Computed values

| crystal | symmetry | case | experiment | functional | remark | result |
|---|---|---|---|---|---|---|
| B₃PAsSb | P3m1, trigonal | (0001) plane strained biaxially by -2.25%, remaining dimensions unchanged | - | revTPSS | - | computed band gap 0.16 eV |
| Cu₅Cr | P4/mmm, tetragonal | - | - | PBEsol+DMFT | not the ground state | maximum long-time d-shell magnetic moment in the paramagnetic phase 0.967 μ_B; maximum instantaneous local moment of a d shell 2.337 μ_B; m*/m_band 1.573 |
| paramontroseite VO2 | Pnma | +1% biaxial strain in the (001) plane | unstrained VO2 (low-temperature phase, P21/c): highest zone-centre phonon = 710 cm⁻¹ (infrared-active, E perpendicular to a_m, infrared spectroscopy) | r²SCAN | without LO-TO splitting | maximum zone-center phonon frequency (no LO-TO splitting) 605 cm⁻¹ |
| NbHfSc₂Ge₂ | P4̄m2, tetragonal | lattice fixed to that of Sc₂TiNbGe₂ | - | r²SCAN | - | lowest Γ-point phonon frequency excluding acoustic modes (imaginary reported as negative) 127.0 cm⁻¹ |
| SnPtMg₂ | P6₃/mmc, hexagonal | - | - | LDA | - | mean density of states in a window of roughly ±0.2 eV centred on E_F 0.220 states/eV per atom |
| SnNiSb | F4̄3m, cubic | - | - | N12 | without LO-TO splitting | maximum zone-center phonon frequency (no LO-TO splitting) 144 cm⁻¹ |
| AlZnZr₂ | I4/mmm, tetragonal | - | - | r²SCAN | - | c-axis resistivity scaling figure of merit (ρ_0λ) 27.98 10⁻¹⁶ Ω m² |
| La2CuSi | Pmmm | on the lattice of La2AgSi | - | GGA-PBEsol | - | mean density of states in a window of roughly ±0.2 eV centred on E_F 0.827 states/eV per atom; mean magnitude of the group velocity on the Fermi surface 3.193 10⁵ m/s; direction-averaged ω_p 3.702 eV; direction-averaged ρλ 16.40 10⁻¹⁶ Ω m² |
| Zn₃STe₂ | Imm2, orthorhombic | - | - | GGA-PBEsol | without LO-TO splitting | maximum zone-center phonon frequency (no LO-TO splitting) 302 cm⁻¹ |
| Al₃MgBa | I4̄m2, tetragonal | lattice fixed to that of BaMgGa₃ | - | OFR2 | - | mean density of states in a window of roughly ±0.2 eV centred on E_F 0.361 states/eV per atom |
| CrRbKH₅ | Pmmm, orthorhombic | - | - | r2SCAN+SOC | not the ground state; doubtful: it includes the strain energy of another functional's geometry | mixing energy relative to Rb₂CrH₅ and K₂CrH₅ in the P4/mmm structure -0.039 meV/atom |
| SnMoVTiS₈ | P2/m, monoclinic | - | - | GGA-PBEsol | - | net magnetic moment μ 0.10 μ_B/atom |
| IrAlLi₂O₄ | P2/m, monoclinic | (100) in-plane biaxial strain of -1% | - | GGA-PBEsol | without LO-TO splitting | maximum zone-center phonon frequency (no LO-TO splitting) 615 cm⁻¹ |
| ordered Hf₀.₅Ti₀.₅Ir₂Zn | P4/mmm, tetragonal | - | - | HSE | - | computed band gap 0.00 eV |
| 3R-WS₂ | - | - | WS2 (P63/mmc): thermal conductivity = 2.9 W/(m K) (along c, 295 K, frequency-domain thermoreflectance) | r2SCAN+D3(BJ) | doubtful: two programs disagree under rev-vdW-DF2 | lattice thermal conductivity parallel to c (300 K) 3.514 W m⁻¹ K⁻¹ |
| DyNaS₂ | R3̄m, rhombohedral | (112̄0) in-plane biaxial strain of +2% | - | r²SCAN | - | mean atomic volume 23.3 Å3/atom |